Task: estimate the r²SCAN+rVV10 result for BiTaO4 (space group C2/c).
Answer: formation enthalpy -2.5 eV atom⁻¹

Q: What does r²SCAN+rVV10 give for NaLaRhH6 (space group F-43m, No. 216)?
A: The formation enthalpy is -0.5 eV atom⁻¹.

Q: What does HSE06 give for Li4(CN2)F2 (space group C2/m, No. 12) (remark: without LO-TO splitting)?
A: The highest Γ-point phonon frequency is 2098 cm⁻¹.

Task: estimate the r²SCAN result for BaPdPb3 (space group I4mm, No. 107).
Answer: formation enthalpy -0.6 eV atom⁻¹

Q: What does r²SCAN give for LiSrH2I (space group Cmcm)?
A: The highest Γ-point phonon frequency without LO–TO splitting is 1096 cm⁻¹, the ν (strongest IR line) is 558 cm⁻¹, the fraction of the total IR intensity in the strongest line is 25 %, the IIR of the most intense line is 1576 km/mol per formula unit and the total IR intensity per unit volume is 63.73 km/mol per Å³.

Q: What does r²SCAN give for OsIrAlB2 (space group P4/nmm)?
A: The net magnetization is 0.0 μ_B/atom.

Q: What does r²SCAN give for LuNi2Si2 (space group I4/mmm, No. 139)?
A: The ρ is 8.12 g/cm3, the decomposition energy (negative if stable) is -68 meV/atom, the cohesive energy of the solid is 5.44 eV atom⁻¹ and the density of states at the Fermi level is 0.59 per eV per atom.

Q: What does HSE06+D3 give for BiSCl (space group Pmmn)?
A: The calculated Eg (direct) is 2.63 eV, the ρ is 5.74 g/cm3 and the decomposition energy (negative if stable) is 68 meV/atom.
Measurements on BiSCl (Pnma) find a band gap of 1.9 eV (powder) and a density of 6.04 g/cm³ (298 K, X-ray).

Q: What does a learned potential, Reuss's bound at 300 K, on a structure that the potential relaxed and DFT didn't give for Lu2TiNbC4 (space group P2/m, No. 10)?
A: The bulk modulus in the Reuss approximation at room temperature computed with a machine-learned force field is 204.8 GPa.

Task: estimate the r²SCAN result for YNbO4 (space group P2/c).
Answer: calculated Eg (direct) 4.19 eV
In experiments on YNbO4 (C2/c), the optical gap is 4.4 eV (luminescence excitation spectrum).

Task: estimate the r²SCAN result for ZrSiTe (space group P4/nmm).
Answer: ρ 5.91 g/cm3, decomposition energy (negative if stable) -36 meV/atom, cohesive energy of the solid 5.10 eV atom⁻¹ and density of states at the Fermi level 0.23 per eV per atom
Experiment gives ZrSiTe (P4/nmm) a density of 6.309 g/cm³ (tetragonal, X-ray density from lattice parameters).

Task: estimate the HSE06 result for K2C2O4 (potassium oxalate) (space group Cmmm, No. 65).
Answer: calculated band gap 4.5 eV

Q: What does PBEsol, Reuss's bound at 300 K give for Li2NiPb (space group F-43m, No. 216)?
A: The Reuss lower bound on the bulk modulus at room temperature from GGA-PBEsol is 57.3 GPa.

Task: estimate the r²SCAN result for MgVPt2 (space group P4/mmm).
Answer: ρ 12.90 g/cm3, decomposition energy (negative if stable) 42 meV/atom, cohesive energy of the solid 5.19 eV atom⁻¹ and density of states at the Fermi level 0.41 per eV per atom

Q: What does r²SCAN give for BaB2O4 (BBO) (space group Pbcn, No. 60)?
A: The clamped-ion dielectric permittivity ε(∞) is 2.66, the frequency of the lowest Γ-point optical mode is 36 cm⁻¹ and the highest Γ-point phonon frequency including LO–TO splitting is 1560 cm⁻¹.

Q: What does a calculation of effective masses (r²SCAN on HSE06's structure, without spin-orbit coupling) give for ilmenite-type calcium stannate?
A: The smallest principal effective mass of holes is 3.40 m0, the largest principal effective mass of holes is 4.20 m0, the separation ΔE between the top valence band and the next lower band at the hole band edge is 0.22 eV, the minimum energy separation to the next conduction band for states near the CBM is 3.27 eV and the minimum VB1–VB2 splitting over states near the VBM is 0.00 eV.